Calculated properties

When K₆Au₄BrCl (I4/mmm) is calculated with MACE-MPA-0 (machine-learned potential), the atomic volume is 31.4 A^3/atom. When Ga₅As₄Sb (Imm2) is calculated with PET-OMat-S (machine-learned potential), the atomic volume is 25.0 A^3/atom. We ran HSE06 on CdSe (P6222) and found that its atomic volume is 25.7 A^3/atom. Experiment gives CdSe (P63mc) a volume of 28.05 Å³/atom (diffraction). We ran HSE03 on Nb₂Fe₃Co (R-3m) (remark: doubtful) and found that its atomic volume is 14.3 A^3/atom. We ran r2SCAN on LuZr₃N₄ (Cmmm) and found that its atomic volume is 12.3 A^3/atom. We ran PBEsol on TiAuGa (F-43m) ((001) in-plane biaxial strain of -1.2%) and found that its atomic volume is 18.0 A^3/atom. We ran vdW-DF-cx on HgGaBr (P3m1) and found that its atomic volume is 28.4 A^3/atom. We ran LDA+SOC on MgScHf (I4mm) and found that its atomic volume is 21.3 A^3/atom. When CaRhSn₃ (I4mm) is calculated with LDA, the atomic volume is 23.8 A^3/atom. We ran rMS-RPBEl on Nb3RuMo4 (P4/mmm) and found that its atomic volume is 16.2 A^3/atom. When SrSnSSe (Pmm2) is calculated with SCAN, the atomic volume is 28.3 A^3/atom. When PbZnCd₂Se₂Te₂ (Cm) is calculated with rev-vdW-DF2, the atomic volume is 32.1 A^3/atom.